{"formula": "Sc2InAlGaN5", "sg": "Cm, no. 8", "xc": "SCAN+rVV10", "electron band mass [m0]": 0.58}
{"formula": "Hg7S2Se2Te3", "sg": "C2/m, no. 12", "xc": "DFT (PBEsol)", "volume [Å³ per atom]": 24.0}
{"formula": "Cu2ZnSnS4", "sg": "I-4", "case": "+1.2% biaxial strain in the (001) plane", "xc": "HISS", "theoretical lowest direct band-gap energy E_dir [eV]": 2.053, "total energy per atom referenced to zero strain [meV per atom]": 1.526, "mean in-plane stress (negative in compression) [GPa]": 1.010}
{"formula": "YAlN2", "sg": "P2/m, no. 10", "xc": "r2SCAN meta-GGA", "theoretical band gap E_g [eV]": 1.23}
{"formula": "TiMoCu6", "sg": "P4/mmm, no. 123", "xc": "HISS", "theoretical band gap E_g [eV]": 0.00}
{"formula": "MoCu", "sg": "Pmma, no. 51", "xc": "WC", "remark": "doubtful: it includes the strain energy of another functional's geometry", "formation energy [eV atom⁻¹]": 0.23}
{"formula": "Lu4Pt4AlGa", "sg": "C2/m, no. 12", "xc": "vdW-DF2", "remark": "doubtful: it includes the strain energy of another functional's geometry", "formation energy [eV atom⁻¹]": -1.04}
{"formula": "ZnNiO2", "sg": "Pmmm, no. 47", "xc": "rigid-ion Morse (force field)", "θ_D^el [K]": 636.6}
{"formula": "MgZnGeSe4", "sg": "I-4", "xc": "DSH", "theoretical lowest direct band-gap energy E_dir [eV]": 3.440}
{"formula": "BaInAlGe2", "sg": "P3m1", "xc": "WC", "volume [Å³ per atom]": 26.2}
{"formula": "Ta3Co", "sg": "P4/mmm, no. 123", "xc": "DFT (PBEsol)", "incompressibility [GPa]": 223}
{"formula": "BAl6N6As", "sg": "R3m, no. 160", "xc": "r2SCAN meta-GGA", "remark": "without LO-TO splitting", "top zone-centre optical mode [1/cm]": 1122}
{"formula": "cubic perovskite CaFeO3", "sg": "Pm-3m, no. 221", "xc": "WC", "volume [Å³ per atom]": 10.4}
{"formula": "In4Al3Sb3As4", "sg": "R3m, no. 160", "xc": "DFT (PBEsol)", "min. optical phonon freq. at Γ (imag. as negative) [1/cm]": 23.79}
{"formula": "GaAl3N4", "sg": "C2/m, no. 12", "case": "pressurized to 4 GPa", "xc": "HSE06 hybrid DFT", "theoretical band gap E_g [eV]": 4.76, "expt.": "Al0.75Ga0.25N (alloy, wurtzite, P63mc): band gap = 5.25 eV (film, 300 K, deep-UV photoluminescence)"}
{"formula": "Ga2AlP2As", "sg": "Cm, no. 8", "case": "+0.8% uniaxial strain parallel to [100]", "xc": "DD-PBE0", "theoretical lowest direct band-gap energy E_dir [eV]": 1.975}